DFT results

ordered CaSe0.5Te0.5 (space group P-6m2) was studied in PBEsol, where its B_0 equals 35 GPa. Within PBEsol, Ag2HgGeS2Se2 (space group C2) is found to have a B_0 of 53 GPa. Zn2HfSiO6 (space group R3) was studied in SevenNet-l3i5+D3(BJ) (machine-learned potential), where its B_0 equals 218 GPa. ordered KCuSe0.75S0.25 (space group Imm2) was studied in PET-MAD-S 1.6 (machine-learned potential), where its B_0 equals 39 GPa. ordered Sb2Te2Se0.5S0.5 (space group P2/m) was studied in LDA, where its B_0 equals 41 GPa. Within PBEsol, Pd6Ge2S (space group P-62m) is found to have a B_0 of 172 GPa. Within rVV10, WPtS3Te (space group P3m1) is found to have a B_0 of 46 GPa. Experimentally, ZrGeO4 (I41/a) has a bulk modulus of 238 GPa (high-pressure angle-dispersive powder X-ray diffraction). zirconium germanate (ZrGeO4) (space group I41/amd) was studied in rigid-ion Morse (force field), where its B_0 equals 234 GPa. Y5LiS8 (space group I-4) was studied in MACE-MPA-0 (machine-learned potential), where its B_0 equals 74 GPa. MgPd2Ga (space group P4/mmm) was studied in HSE06, where its B_0 equals 127 GPa. BaGaSiF (space group P4/nmm) was studied in PBEsol, where its B_0 equals 51 GPa. InSbS4 (space group P2/m) was studied in MACE-MPA-0+D3(BJ) (machine-learned potential) (remark: doubtful: it relaxed to a cell whose proportions differ from the given one's by over 8%), where its B_0 equals 43 GPa. Within PET-OMat-S (machine-learned potential), MnHfBr6 (space group R-3) is found to have a B_0 of 18 GPa. Within PET-OMat-S (machine-learned potential), NiO2F (space group C2221) is found to have a B_0 of 66 GPa. Within PBEsol, ZrSe (space group P4/nmm) is found to have a B_0 of 96 GPa. Within SevenNet-0 (machine-learned potential), Hf2GaC (space group P63/mmc) is found to have a B_0 of 123 GPa.